Calculated properties

Compound  Symmetry  Method  Remark  Result  experiment
Nb4Fe7Si  P-3m1  r2SCAN+rVV10  -  largest atom-resolved magnetic moment 2.52 Bohr magnetons; magnetisation μ0M 0.00 T; absolute value of the spin polarization at EF 0.00 %; E(lowest non-FM order) − E(FM) -14 meV per magnetic atom  -
NiB4N4  Pmm2  DFT-r2SCAN  the magnetic order is undecided  largest atom-resolved magnetic moment 0.83 Bohr magnetons; magnetisation μ0M 0.10 T; absolute value of the spin polarization at EF 47 %; E(lowest non-FM order) − E(FM) 0.0 meV per magnetic atom  -
TiRuTeO7  P21/c  r2SCAN+rVV10  -  largest atom-resolved magnetic moment 1.00 Bohr magnetons; E(lowest non-FM order) − E(FM) -10 meV per magnetic atom  -
FeIn4Si5  Pmm2  DFT-r2SCAN  -  largest atom-resolved magnetic moment 0.16 Bohr magnetons; magnetisation μ0M 0.00 T; absolute value of the spin polarization at EF 8 %; E(lowest non-FM order) − E(FM) 31 meV per magnetic atom  -
Cr2Th3N6  I4/mmm  DFT-r2SCAN  -  largest atom-resolved magnetic moment 1.74 Bohr magnetons; magnetisation μ0M 0.00 T; absolute value of the spin polarization at EF 0.00 %; E(lowest non-FM order) − E(FM) -97.6 meV per magnetic atom  -
TiMnFeGa  F-43m  r2SCAN+rVV10  -  largest atom-resolved magnetic moment 3.28 Bohr magnetons; magnetisation μ0M 0.91 T; absolute value of the spin polarization at EF 2 %; E(lowest non-FM order) − E(FM) 127.7 meV per magnetic atom  -
pyrochlore Lu2V2O7  Fd-3m  DFT-r2SCAN  -  largest atom-resolved magnetic moment 0.83 Bohr magnetons; magnetisation μ0M 0.19 T; absolute value of the spin polarization at EF 100 %; E(lowest non-FM order) − E(FM) 9 meV per magnetic atom  ordered moment = 0.97 μB (powder, for V, 5 K, SQUID saturation moment per V), saturation moment per atom = 0.169 μB (pyrochlore, 4.2 K)
K4Sr8Nb5V7O36  I-4m2  DFT-r2SCAN  -  largest atom-resolved magnetic moment 1.19 Bohr magnetons; magnetisation μ0M 0.00 T; E(lowest non-FM order) − E(FM) -16 meV per magnetic atom  -
Mg6ReO8  Fm-3m  DFT-r2SCAN  -  largest atom-resolved magnetic moment 1.44 Bohr magnetons; magnetisation μ0M 0.00 T; E(lowest non-FM order) − E(FM) -14 meV per magnetic atom  -
Mn6RuSn  Fm-3m  DFT-r2SCAN  the magnetic order is undecided  largest atom-resolved magnetic moment 3.81 Bohr magnetons; magnetisation μ0M 0.00 T; absolute value of the spin polarization at EF 0.00 %; E(lowest non-FM order) − E(FM) -177.7 meV per magnetic atom  -
Fe2Ru3Al  P4/mmm  DFT-r2SCAN  -  largest atom-resolved magnetic moment 3.13 Bohr magnetons; magnetisation μ0M 0.00 T; absolute value of the spin polarization at EF 0.00 %; E(lowest non-FM order) − E(FM) -13 meV per magnetic atom  -
HoCoFeCl7  C2/m  r2SCAN+U+rVV10  4f moments left out; the magnetic order is undecided  largest atom-resolved magnetic moment 3.59 Bohr magnetons; magnetisation μ0M 0.00 T; E(lowest non-FM order) − E(FM) 0.0 meV per magnetic atom  -
FeOCl  Pca21  r2SCAN+U+rVV10  -  largest atom-resolved magnetic moment 3.73 Bohr magnetons; magnetisation μ0M 0.00 T; E(lowest non-FM order) − E(FM) -198.1 meV per magnetic atom  -
Mn5Ge2SiB  Cmcm  DFT-r2SCAN  -  largest atom-resolved magnetic moment 2.77 Bohr magnetons; magnetisation μ0M 1.39 T; absolute value of the spin polarization at EF 31 %; E(lowest non-FM order) − E(FM) 40 meV per magnetic atom  -
MnCu4C2S2  P-1  r2SCAN+rVV10  the magnetic order is undecided  largest atom-resolved magnetic moment 4.07 Bohr magnetons; magnetisation μ0M 0.00 T; absolute value of the spin polarization at EF 0.00 %; E(lowest non-FM order) − E(FM) -31 meV per magnetic atom  -
BaFe2N2  Ibam  DFT-r2SCAN  -  largest atom-resolved magnetic moment 2.54 Bohr magnetons; magnetisation μ0M 0.00 T  -
Al3CrO6  P321  r2SCAN+U  -  largest atom-resolved magnetic moment 2.42 Bohr magnetons; magnetisation μ0M 0.00 T; E(lowest non-FM order) − E(FM) -204 meV per magnetic atom  -
TlVF3  P63/mmc  DFT-r2SCAN  -  largest atom-resolved magnetic moment 2.15 Bohr magnetons; magnetisation μ0M 0.00 T; E(lowest non-FM order) − E(FM) -130.6 meV per magnetic atom  -
Mn2TiGa  Fm-3m  DFT-r2SCAN  -  largest atom-resolved magnetic moment 3.21 Bohr magnetons; magnetisation μ0M 0.98 T; absolute value of the spin polarization at EF 26 %  -
Fe3TiO6  P1  r2SCAN+U  -  largest atom-resolved magnetic moment 3.88 Bohr magnetons; magnetisation μ0M 0.45 T; E(lowest non-FM order) − E(FM) -120.2 meV per magnetic atom  -
ZrTiVO6  Pmn21  r2SCAN+U  the magnetic order is undecided  largest atom-resolved magnetic moment 0.78 Bohr magnetons; magnetisation μ0M 0.12 T; E(lowest non-FM order) − E(FM) 0.0 meV per magnetic atom  -
Sc2VN3  P-3m1  DFT-r2SCAN  -  largest atom-resolved magnetic moment 1.20 Bohr magnetons; magnetisation μ0M 0.00 T; absolute value of the spin polarization at EF 0.00 %; E(lowest non-FM order) − E(FM) -105 meV per magnetic atom  -
LaCm3Co8  P-4m2  DFT-r2SCAN  -  largest atom-resolved magnetic moment 7.02 Bohr magnetons; magnetisation μ0M 0.77 T; absolute value of the spin polarization at EF 63 %; E(lowest non-FM order) − E(FM) 12 meV per magnetic atom  -
LaLuV2O6  P21  r2SCAN+U  -  largest atom-resolved magnetic moment 1.49 Bohr magnetons; magnetisation μ0M 0.00 T; E(lowest non-FM order) − E(FM) -7 meV per magnetic atom  -
Fe6GaGe  P4/mmm  DFT-r2SCAN  -  largest atom-resolved magnetic moment 2.70 Bohr magnetons; magnetisation μ0M 1.81 T; absolute value of the spin polarization at EF 35 %; E(lowest non-FM order) − E(FM) 126 meV per magnetic atom  -
ZrRu2O5  Pmn21  DFT-r2SCAN  the magnetic order is undecided  largest atom-resolved magnetic moment 1.01 Bohr magnetons; magnetisation μ0M 0.05 T; absolute value of the spin polarization at EF 20 %  -
Ti4CoIr  P4/mmm  DFT-r2SCAN  the magnetic order is undecided  largest atom-resolved magnetic moment 1.25 Bohr magnetons; magnetisation μ0M 0.00 T; absolute value of the spin polarization at EF 0.00 %; E(lowest non-FM order) − E(FM) 0.0 meV per magnetic atom  -
Y2NiFeO6  P21/c  r2SCAN+U  -  largest atom-resolved magnetic moment 3.72 Bohr magnetons; magnetisation μ0M 0.64 T; absolute value of the spin polarization at EF 100 %; E(lowest non-FM order) − E(FM) 4 meV per magnetic atom  -
BaMn3S4  Cmc21  DFT-r2SCAN  -  largest atom-resolved magnetic moment 4.26 Bohr magnetons; magnetisation μ0M 0.00 T; E(lowest non-FM order) − E(FM) -162 meV per magnetic atom  -
Fe3V2O8  P-1  r2SCAN+U  -  largest atom-resolved magnetic moment 3.96 Bohr magnetons; magnetisation μ0M 0.26 T  -
MgVN2  P2/c  DFT-r2SCAN  -  largest atom-resolved magnetic moment 0.71 Bohr magnetons; magnetisation μ0M 0.00 T; E(lowest non-FM order) − E(FM) -24 meV per magnetic atom  -
Fe3Sb2  P21/m  r2SCAN+rVV10  -  largest atom-resolved magnetic moment 2.87 Bohr magnetons; magnetisation μ0M 1.07 T; absolute value of the spin polarization at EF 28 %; E(lowest non-FM order) − E(FM) 15 meV per magnetic atom  -